## Co21In2B6 (Fm-3m), (110) surface
r²SCAN results
work function Φ: 4.43 eV

## cubic boron monophosphide
r²SCAN results
volume per atom: 11.7 Å³/atom
measured: volume 11.77 Å³/atom (diffraction)